DFT results

Q: What does DFT-PBEsol give for AlVSe<sub>4</sub> (aluminum vanadium selenide) (I-4, tetragonal)?
A: The calculated band gap is 0.24 eV.

Task: estimate the r²SCAN+D3(BJ) result for demicheleite-(Br) (BiSBr) (uniaxially strained by +2.25% along [010], zero transverse strain).
Answer: calculated band gap 2.21 eV
In experiments on unstrained BiSBr (Pnma), the band gap is 1.95 eV (experimental value quoted from Springer Materials).

Q: What does DFT-PBEsol give for ordered Na<sub>0.5</sub>Li<sub>0.5</sub>Br (P4/mmm, tetragonal) (lattice parameters set to NaLiCl<sub>2</sub> values)?
A: The calculated band gap is 5.07 eV.

Q: What does DFT-PBEsol give for CaPbSn<sub>2</sub>O<sub>6</sub> (calcium lead tin oxide) (P4/mmm, tetragonal) (lattice parameters set to CaPbTi<sub>2</sub>O<sub>6</sub> values)?
A: The calculated band gap is 3.32 eV.

Task: estimate the PBE+D3(BJ) result for Re$_4$Se$_3$Te$_5$ (#6).
Answer: calculated band gap 0.00 eV

Q: What does rSCAN give for CuPt-ordered Ga2SbAs (R3m)?
A: The calculated band gap is 0.00 eV.
When GaAs0.5Sb0.5 (alloy, F-43m) is measured, the band gap is 0.81 eV.

Q: What does DFT-PBEsol give for ZnBaF<sub>2</sub>Cl<sub>2</sub> (R-3m, rhombohedral)?
A: The calculated band gap is 3.16 eV.

Q: What does DFT-PBE give for the Pt-Co-Ni-Al compound PtCoNiAl (P4mm, tetragonal)?
A: The calculated band gap is 0.00 eV.

Task: estimate the HSE06@PBE result for AlAs (aluminum arsenide).
Answer: calculated band gap 2.13 eV
As measured, it has a band gap of 2.16 eV (298 K).

Task: estimate the AM05 result for cubic perovskite TaNaO<sub>3</sub>.
Answer: calculated band gap 2.24 eV
In experiments on TaNaO3 (perovskite), the band gap is 4.0 eV (undoped photocatalyst).

Task: estimate the rSCAN result for IrMoO<sub>5</sub> (iridium molybdenum oxide) (Amm2, orthorhombic) ((001)-plane biaxial strain: +1.2%).
Answer: calculated band gap 0.00 eV

Task: estimate the DFT-PBEsol result for ScGaO<sub>3</sub> (scandium gallium oxide) (R32, rhombohedral) (at 8 gigapascals).
Answer: calculated band gap 4.09 eV

Q: What does DFT-HSE06 give for a nanosheet of ZrAsBr (in-plane ε<sub>xx</sub> = ε<sub>yy</sub> = +2%)?
A: The calculated band gap is 2.64 eV.

Task: estimate the DFT-PBEsol result for the Ti-In compound TiIn (P4/mmm, tetragonal) (uniaxially strained by +1.5% along [100], zero transverse strain).
Answer: calculated band gap 0.00 eV

Task: estimate the DFT-PBEsol result for CuAlO<sub>2</sub> (copper aluminum oxide) (R-3m, rhombohedral) (lattice parameters set to CuRhO<sub>2</sub> values).
Answer: calculated band gap 1.53 eV

Task: estimate the r²SCAN+D3(BJ) result for Zn<sub>3</sub>CTe (Pmmm, orthorhombic) (at 4 gigapascals).
Answer: calculated band gap 0.00 eV

Q: What does LDA (VWN) give for OsAgS<sub>3</sub> (osmium silver sulfide) (R3c, rhombohedral)?
A: The calculated band gap is 0.00 eV.

Q: What does HSEsol give for a nanosheet of ScSbSeTe<sub>2</sub>?
A: The calculated band gap is 1.52 eV.

Q: What does HSE06@PBE give for RbAgAu<sub>6</sub>S<sub>4</sub> (rubidium silver gold sulfide) (Cm, monoclinic)?
A: The calculated band gap is 1.66 eV.

Q: What does HSE06@PBE give for GaAl3N4 (P3m1) (-1% biaxial strain in the (0001) plane)?
A: The calculated band gap is 4.76 eV.
In the lab, Al0.75Ga0.25N (alloy, wurtzite, P63mc) shows a band gap of 5.25 eV (film, 300 K, deep-UV photoluminescence).

Task: estimate the DFT-PBEsol result for Na<sub>3</sub>As (sodium arsenide) (P6<sub>3</sub>/mmc, hexagonal) (remark: doubtful: the gap is so narrow that the bands may be crossed or inverted).
Answer: calculated band gap 0.06 eV

Task: estimate the DFT-r2SCAN result for Ti2Rh (I4/mcm).
Answer: calculated band gap 0.00 eV
Measurements on Ti2Rh (phase not stated) find a band gap of 0 eV (a metal, no gap).

Task: estimate the DFT-PBEsol result for Sb<sub>4</sub>N<sub>5</sub> (I4/m, tetragonal).
Answer: calculated band gap 0.00 eV

Q: What does DFT-HSE06 give for ordered In<sub>0.5</sub>Al<sub>0.5</sub>Sb (P-4m2, tetragonal)?
A: The calculated band gap is 0.95 eV.